Calculated properties

With GW (G₀W₀@PBE), we obtain for fluorite cadmium(II) fluoride (space group Fm-3m) a calculated smallest direct gap of 5.930 eV. Measurements on CdF2 (Fm-3m) find a smallest direct gap of 8.4 eV.
Calculations on monoclinic Fe$_9$CoPt$_2$ intermetallic (space group P2/m) (+3.6% shear, axes [001] and [010]) with PET-OMat-S (machine-learned potential) yield an energy relative to the unstrained cell of 4.535 meV/atom and a shear stress of 3.204 GPa.
With GGA-PBEsol, we obtain for BaSrHfTiO6 (space group F-43m) (-2.25% biaxial strain in the (001) plane) a calculated band gap of 2.45 eV.
With PBE0, we obtain for Au2ClI (space group P3m1) a calculated smallest direct gap of 0.369 eV.